First-principles data

Compound; Symmetry; System; Functional; Remark; Result; lab value
AlN; -; -3% biaxial strain in the (11-20) plane; GW (G0W0@PBE); -; calculated direct band gap 6.009 eV; unstrained AlN (adamantine, P63mc): band gap = 6.2 eV (300 K)
CsCl-type RbCl; -; +1% biaxial strain in the (110) plane, other dimensions held; DFT-PBE; -; "E(ε) − E(0) 0.765 meV atom⁻¹; direction-averaged in-plane stress σip (positive for tension) 0.370 GPa"; -
CdSnSi₂O₆; C2/c; +2.4% biaxial strain in the (001) plane; DFT-r2SCAN; -; "E(ε) − E(0) 7.171 meV atom⁻¹; direction-averaged in-plane stress σip (positive for tension) 3.776 GPa"; -
t-ZrO₂; -; +2.4% uniaxial strain along [110]; rigid-ion Morse (force field); doubtful; "E(ε) − E(0) 12.19 meV atom⁻¹; uniaxial normal stress (compression negative) 14.66 GPa"; -
Ga2PBr; P3m1; -; MS2; -; calculated bandgap 0.0 eV; -
SnWSe₄; P2/m; -; r²SCAN+rVV10; doubtful: it includes the strain energy of another functional's geometry; formation energy from the elements -0.3 eV/atom; -
VTaO4; I-4m2; no spin; DFT-PBEsol; -; volume 11 Å³ per atom; -
alpha-quartz GeO₂; -; +1% biaxial strain in the (0001) plane; DFT-PBEsol; -; "lowest zone-centre optic mode frequency (negative when imaginary) 112.1 cm⁻¹; average ε∞ 3.146; mean long-wavelength refractive index 1.774; birefringence Δn (ne − no) 0.027"; "unstrained GeO2 (P42/mnm): electronic permittivity = 4.1 (in the basal plane); unstrained GeO2 (hexagonal, P3121): size of the birefringence = 0.04; unstrained GeO2 (quartz, P3121): refractive index = 1.735"
Ba₃VIr₂O₉; P6₃/mmc; -; DFT-r2SCAN; -; magnetic moment per atom 0.1 μB per atom; -
alpha-Ti; -; -; DFT-PBEsol; -; volume 17 Å³ per atom; volume = 17.64 Å³/atom (diffraction)
CTi₃O₈; P3m1; -; DFT-PBE; -; "lowest zone-centre optic mode frequency (negative when imaginary) -159.2 cm⁻¹; average ε∞ 3.339; mean long-wavelength refractive index 1.827; birefringence Δn (ne − no) 0.030"; -
wurtzite ZnSe; -; -1% biaxial strain in the (0001) plane; PET-MAD-S 1.6 (machine-learned potential); -; volume 22 Å³ per atom; unstrained ZnSe (P63mc): volume = 22.39 Å³/atom (diffraction)
Ba₂SrTi₃O₉; Amm2; -; SevenNet-0 (machine-learned potential); -; lowest zone-centre optic mode frequency (negative when imaginary) 63.06 cm⁻¹; -
In₂SeS; -; two-dimensional crystal; DFT (LDA); doubtful; valence band maximum below the vacuum level 6.5 eV; -
MnBi₂Se₂Te₂; R3m; -; MACE-MPA-0+D3(BJ) (machine-learned potential); -; volume 28 Å³ per atom; -
K₂Li₂Ta₃NbO₁₂; R3; -; DFT-PBEsol; -; electron effective mass m* 1.08 m_e; -
K₂CuF₄; I4/mmm; -; DFT-PBEsol; not the ground state; largest on-site spin moment 0.385 μB; -
YLuAl₂O₆; P2₁/c; -; LAK; doubtful: it includes the strain energy of another functional's geometry; formation energy from the elements -3.4 eV/atom; -
LaYTi2O6; Fm-3m; -; DFT-PBEsol; -; formation energy from the elements -3.2 eV/atom; -
NbRuCo2; P4/mmm; -; DFT-PBE; -; "density of states within about 0.2 eV of the Fermi energy 1.074 states/eV per atom; mean carrier speed at the Fermi energy 3.221 10⁵ m/s; Drude plasma energy ħω_p averaged over directions 5.202 eV; Drude ħω_p (ab-plane component) 4.963 eV; unscreened plasma frequency along c 5.650 eV; direction-averaged ρλ 6.811 10⁻¹⁶ Ω m²"; -
SnSe; -; two-dimensional crystal; DFT-PBEsol; -; EA 3.5 eV; -
Ga3PAs2; I-4m2; on the lattice of Al3PAs2; DFT-PBEsol; doubtful; static k value 16; -
Fe₉PtPd₂; P4/mmm; -0.5% biaxial strain in the (001) plane; EAM (force field); -; volume 12 Å³ per atom; -
cubic perovskite BaTiO₃; -; -; revPBE; doubtful; harmonic mean of the directional hole effective masses 1.116 m_e; -